DFT results

tetragonal Al$_{2}$AsP (P-4m2), neutral missing arsenic atom, supercell of 32 atoms by revPBE → cell spin magnetic moment 0.926 μ_B, highest spin moment of any atom 0.041 μ_B
Y4Sb2S3 (P-6m2), Ge substituting for Sb (site 1 of 2), 25% Ge by GGA-PBE (remark: doubtful) → cell spin magnetic moment 0.259 μ_B, highest spin moment of any atom 0.027 μ_B
zinc-blende gallium(III) phosphide(110) (F-43m), 11.5 Å thick by HSE06@PBE → CBM depth below vacuum 3.95 eV [measured: electron affinity 3.74 eV ((110) face, photoemission ionisation energy less the band gap)]
MoReSe$_{2}$S$_{2}$, free-standing 2D crystal by PET-MAD-S 1.6 (machine-learned potential) → E$_{form}$ -0.58 eV atom⁻¹
silicon(IV) sulfide, (110) thin film, thickness ~14 Å, Te replacing the outermost S atoms by HSE → computed VBM–CBM gap 2.50 eV
trigonal GaAlNP(11-20) (P3m1), 10.6 Å thick by GGA-PBE → computed direct gap E$_{g}$,dir 0.421 eV
Pb5SSe2Te2 (R3m) by PET-MAD-S 1.6 (machine-learned potential) → E$_{form}$ -0.61 eV atom⁻¹
tetragonal titanium orthosilicate (I4$_{1}$md) by HSE → computed largest E$_{g}$ near the Fermi energy 3.311 eV, computed highest occupied to lowest unoccupied eigenvalue gap 3.311 eV
rhombohedral antimony(III) sulfide (R-3m), free-standing 2D crystal, number of layers: 3 by GGA-PBE → computed VBM–CBM gap 0.40 eV [measured: bulk Sb2S3 (orthorhombic): band gap 1.7 eV (0 K, approximate)]
trigonal HfTi$_{2}$N$_{3}$(10-10) (P-3m1), 10.6 Å thick by PET-MAD-S 1.6 (machine-learned potential) → surface energy σ 2.80 J/m^2
rhombohedral MgCdSn$_{2}$O$_{6}$ (R3), neutral antisite magnesium on the cadmium sublattice, 40-atom simulation cell, with respect to the elemental phases by LDA (remark: doubtful: it includes the strain energy of another functional's geometry) → E$_{f}$ -2.81 eV
BaSrHfSnO6 (I-4) by GGA-PBEsol → conduction-band effective mass 0.37 m_e
Sb$_{2}$SeTe$_{2}$, selenium-site bismuth in a sheet, biaxial ε$_{∥}$ = +1.2%, doping level 1 in 7 by GGA-PBE (remark: doubtful) → cell spin magnetic moment 0.499 μ_B, highest spin moment of any atom 0.070 μ_B
AlGaN2 (P-4m2), (100) surface, 7.9 Å film by GGA-PBEsol → ionisation energy 5.59 eV
Ga3PAsSb (P3m1), Sn substituting for Sb, 1 in 4 by GGA-PBE → cell length a 4.095 Å, lattice constant c 10.22 Å, average distance from the impurity site to the 4 nearest atoms 2.615 Å, ΔV/V (per-atom volumes) -0.274 %
SnSiO4 (P-421m), (100) surface, 9.1 Å film by GGA-PBE → ionisation energy 7.39 eV